GGA-PBE predicts that CrPt₆Ge [I4̄2m] has a total magnetic moment per atom of 0.4 μB/atom.

HSE06 hybrid DFT gives calcite-type VBO3 [R-3c] a total magnetic moment per atom of 0.4 μB/atom. In experiments on it, the net moment is 0.362 μB/atom (from static magnetisation).

GGA-PBE predicts that antifluorite Be₂B has a total magnetic moment per atom of 0.0 μB/atom.

r2SCAN+rVV10 predicts that C₄Cl₆ [C2] has a total magnetic moment per atom of 0.0 μB/atom.

r2SCAN meta-GGA predicts that CsAuCl₂ [I4/mcm] has a total magnetic moment per atom of 0.0 μB/atom.

r2SCAN meta-GGA predicts that NiBeB [Pnma] has a total magnetic moment per atom of 0.0 μB/atom.

r2SCAN meta-GGA gives BaIr [P4/mmm] (remark: the magnetic order is undecided) a total magnetic moment per atom of 0.3 μB/atom.

DFT-LDA predicts that Fe₃Ga₂Ge₃ [P4̄n2] has a total magnetic moment per atom of 0.0 μB/atom.

r2SCAN+rVV10 predicts that Te₈Se [C2] has a total magnetic moment per atom of 0.0 μB/atom.

r2SCAN+rVV10 gives AuInS₂ [I4̄2d] a total magnetic moment per atom of 0.0 μB/atom.

r2SCAN+U predicts that BaMn2F6 [C2/m] has a total magnetic moment per atom of 0.0 μB/atom.

r2SCAN meta-GGA gives HoMgPd [P6̄2m] (remark: 4f moments left out) a total magnetic moment per atom of 0.0 μB/atom.

GGA-PBE gives PbSeO₃ [P2₁/c] a total magnetic moment per atom of 0.0 μB/atom.

GGA-PBE predicts that Cr₂F₅ [C2/c] has a total magnetic moment per atom of 0.0 μB/atom.

r2SCAN meta-GGA predicts that PdBr₂ [Pnnm] has a total magnetic moment per atom of 0.0 μB/atom.

r2SCAN meta-GGA gives Cs₆OI₂ [Fm3̄m] a total magnetic moment per atom of 0.0 μB/atom.

r2SCAN meta-GGA gives NaCa₄Ge₃ [I4/mcm] a total magnetic moment per atom of 0.0 μB/atom.

r2SCAN+rVV10 gives BaTcO₃Cl₃ [P31c] a total magnetic moment per atom of 0.0 μB/atom.

GGA-PBE gives elpasolite Cs₂NaMoCl₆ a total magnetic moment per atom of 0.0 μB/atom.

r2SCAN meta-GGA gives RbLa₂Pt₃As₃ [P6̄m2] a total magnetic moment per atom of 0.0 μB/atom.

r2SCAN+rVV10 gives BaFe4S5 [Imma] a total magnetic moment per atom of 0.0 μB/atom.

r2SCAN meta-GGA predicts that LaTa₂O₆ [Pmma] (remark: the magnetic order is undecided) has a total magnetic moment per atom of 0.0 μB/atom.

r2SCAN meta-GGA gives Li2Ga3 [I41/amd] a total magnetic moment per atom of 0.0 μB/atom.

r2SCANh gives RaAlGeH [P3m1] a total magnetic moment per atom of 0.0 μB/atom.

r2SCAN+rVV10 gives GdH2Br [R-3m] a total magnetic moment per atom of 0.0 μB/atom.

r2SCAN meta-GGA predicts that NaLiHgO₂ [P4/nmm] has a total magnetic moment per atom of 0.0 μB/atom.

r2SCAN+rVV10 gives RbAu₂Br₇ [C2/c] a total magnetic moment per atom of 0.0 μB/atom.

r2SCAN+rVV10 predicts that CsCdCl₃ [P4/mmm] has a total magnetic moment per atom of 0.0 μB/atom.

r2SCAN meta-GGA gives double perovskite La₂MgTiO₆ a total magnetic moment per atom of 0.0 μB/atom.

GGA-PBE predicts that CuMn₂O₄ [Fd3̄m] has a total magnetic moment per atom of 0.7 μB/atom.

r2SCAN meta-GGA predicts that HfPd [Pnma] has a total magnetic moment per atom of 0.0 μB/atom.

r2SCAN meta-GGA gives Hf₃Rh₄ [R3̄] a total magnetic moment per atom of 0.0 μB/atom.